DFT results

Crystal  Space group  System  Functional  Bulk resistivity at room temperature [μΩ-cm]  observed
rock-salt HfN  Fm-3m  -0.8% uniaxial strain along [110]  PBEsol  11.0  unstrained HfN (cubic, Fm-3m): resistivity = 33 μΩ cm (298 K)
NiAs-type SnCu  -  uniaxially strained by -2% along [0001]  PBEsol  5.4  -
L12 TiPd3  -  -  PBEsol  11.8  -
NbMo3  P2/m, #10  -  PBEsol  4.6  -
aluminum  Fm-3m, #225  12 GPa  r2SCAN  1.3  Al (fcc, Fm-3m) at ambient pressure: resistivity = 2.7 μΩ cm (bulk)
AuCu3-type YIn3  -  6 GPa  PBEsol  10.2  YIn3 (Pm-3m) at ambient pressure: resistivity = 8 μΩ cm (single crystal, 295 K, four-wire resistance)
B11 ZrAg  P4/nmm, #129  9 GPa  PBEsol  12.4  -
TiCuAl2  P4/mmm, #123  -  PBEsol  11.3  -
D022 hafnium trialuminide  I4/mmm, #139  -  PBEsol  9.9  -
D022 TiAl3  I4/mmm  -  PBEsol  9.9  TiAl3 (I4/mmm): resistivity = 20 μΩ cm (film, approximate value)
AlB2-type scandium diboride  P6/mmm, #191  -  r2SCAN  8.8  resistivity = 55 μΩ cm (293 K, approximate, read from a figure)
2H-silver  -  initial structure: hcp  PBEsol  1.9  Ag (Fm-3m): resistivity = 1.59 μΩ cm (DC)
AuAg2Sb  P-3m1, #164  -  PBEsol  13.5  -
Mo2AsP  P-6m2  on the lattice of Ta2AsP  r2SCAN  19.2  -
V  Im-3m  -  PBEsol  25.5  resistivity = 20.1 μΩ cm (bcc, 300 K, recommended, pure, corrected for thermal expansion)
body-centered cubic potassium  -  (110)-plane biaxial strain: -2.4%, cell clamped out of plane  PBEsol  4.5  unstrained K (Im-3m): resistivity = 6.15 μΩ cm (273 K)
hcp rhenium  P63/mmc, #194  5 GPa  r2SCAN  13.9  Re (hexagonal, P63/mmc) at ambient pressure: resistivity = 18.9 μΩ cm (273 K)
AlB2-type zirconium diboride  P6/mmm, #191  2.5 GPa  r2SCAN  5.0  ZrB2 (P6/mmm) at ambient pressure: resistivity = 9.2 μΩ cm (298 K)